- trigonal InGaP2 (#156), -2.25% strain along [1-100], no Poisson relaxation: DSH calculated band-gap energy 1.6 eV [experiment: unstrained InGaP2 (alloy, F-43m): band gap = 1.9 eV (295 K)]
- cubic PtNiAl2 (#225): AM05 density of states within about 0.2 eV of the Fermi energy 0.391 states/eV per atom, average vF 7.905 10⁵ m/s
- ZrAuGa (F-43m), +1.5% uniaxial strain along [001]: PBEsol on HSE06 bands + spin-orbit coupling electron mobility averaged over all directions at 300 K 397.0 cm²/Vs, electron mobility parallel to the applied stress at 300 K 440.2 cm²/Vs, electron mobility μe at 300 K averaged over directions normal to the stress axis 375.4 cm²/Vs, directionally averaged hole mobility at 300 K 86.95 cm²/Vs, mean hole mobility transverse to the applied stress at 300 K 94.05 cm²/Vs
- monoclinic SrH2SnO2BrCl (#8): MACE-MPA-0 (machine-learned potential) bulk modulus B 25 GPa
- rhombohedral Cd7Se5Te2 (#160): hybrid DFT (HSE06) calculated Eg (direct) 0.921 eV
- cubic Rb2LiLuF6 (#225): DFT (PBEsol) (remark: without LO-TO splitting) top zone-centre optical mode 493 cm⁻¹
- orthorhombic HfPb2GeO8 (#44): hybrid DFT (HSE06) calculated band-gap energy 1.8 eV
- hexagonal Ag2ScAlO4 (#187), 2/2 SL: DFT (r2SCAN) κl,avg (300 K) 18.43 W/(m·K), 300 K lattice thermal conductivity (LTC) transverse to the c axis 17.66 W/(m·K), c-axis lattice thermal conductivity at 300 K 19.96 W/(m·K), mean κ_lat of the monoisotopic crystal at T = 300 K 18.55 W/(m·K)
- In2PAs (P3m1): DFT (r2SCAN) lattice parameter a 4.238 Å, length of lattice vector c 6.967 Å, D_calc 5.141 g cm⁻³, mean distance to the closest neighbouring atom 2.583 Å
- trigonal In2SiGeO6 (#157): DFT-LDA longitudinal sound velocity vl (polycrystalline) 6.029 km/s, aggregate shear-wave velocity VS 3.113 km/s, Debye temperature from elastic constants 433.5 K
- tetragonal FePt3 (#123): hybrid DFT (HSE06) total magnetic moment per atom 0.1 μ_B/atom [experiment: Fe0.25Pt0.75 (alloy, Fm-3m): saturation moment per atom = 0.94 μB (4.2 K, magnetization)]
- tetragonal Cs2ZrBr5I (#107): DFT (PBEsol) formation energy from the elements -1.8 eV per atom
- rutile titania, applied [110]–[001] shear of +3.6%: PET-MAD-S 1.6+D3(BJ) (machine-learned potential) ΔE vs. the undeformed cell 5.054 meV per atom, τ 4.398 GPa
- SnSi2Ge2 (Cm): PET-MAD-S 1.6 (machine-learned potential) atomic volume 24 A^3/atom
- tetragonal Sr3CaMg2 (#123): SCAN (remark: doubtful: it includes the strain energy of another functional's geometry) formation energy from the elements 0.0 eV per atom
- tetragonal CdBe4Te5 (#119): AM05 (remark: doubtful: it includes the strain energy of another functional's geometry) formation energy from the elements -0.3 eV per atom
- cubic Pt3Rh (#221): DFT (PBEsol) (remark: without LO-TO splitting) top zone-centre optical mode 210 cm⁻¹
- orthorhombic zirconium germanate (#65): GAM low-frequency dielectric constant 36
- monoclinic HfTi4S10 (#12), +1.6% (001) biaxial strain: GW (G0W0@r²SCAN) calculated band-gap energy 1.0 eV
- orthorhombic TiWIrAl3 (#38): DFT (PBEsol) (remark: without LO-TO splitting) top zone-centre optical mode 381 cm⁻¹
- NaRb2TlCl6 (R-3): DFT (r2SCAN) calculated band-gap energy 2.5 eV
- hexagonal phosphorus(V) fluoride (#194), at a pressure of 1.5 GPa: revM11 calculated band-gap energy 15.9 eV
- LaCuSn (P63mc), on the lattice of LaAuSn: hybrid DFT (HSE06) calculated band-gap energy 0.0 eV
- tetragonal PdAu2InSb2 (#115): TPSS (remark: doubtful: it includes the strain energy of another functional's geometry) formation energy from the elements 0.0 eV per atom
- tetragonal Sc4CuPd3 (#123): DFT (r2SCAN) D_calc 6.625 g cm⁻³, mean distance to the closest neighbouring atom 2.831 Å, lattice parameter a 3.284 Å, length of lattice vector c 13.07 Å, Cu-site bond length averaged over the 8 nearest neighbours 2.821 Å
- Ge2TiCl8 (C2/m): r²SCAN+rVV10 avg. 1NN shell distance (Cl site) 2.356 Å
- orthorhombic sulphur (#67), at a pressure of 8 GPa: DFT-LDA (remark: without LO-TO splitting) top zone-centre optical mode 739 cm⁻¹ [experiment: S (orthorhombic S8, Fddd) at ambient pressure: highest zone-centre phonon = 470 cm⁻¹ (powder, Raman)]
- BeZnS2 (I-42d): PET-MAD-S 1.6 (machine-learned potential) atomic volume 17 A^3/atom
- tetragonal Mo2NbSi2 (#127): HSE12 density of states within about 0.2 eV of the Fermi energy 0.447 states/eV per atom
- trigonal RhCu2Al2 (#156): AM05 density of states within about 0.2 eV of the Fermi energy 0.424 states/eV per atom
- triclinic TlGaCl3F3 (#1): DFT (r2SCAN) formation energy from the elements -1.7 eV per atom
- Fe4AlGe3 (Im-3m): MACE-MPA-0 (machine-learned potential) bulk modulus B 196 GPa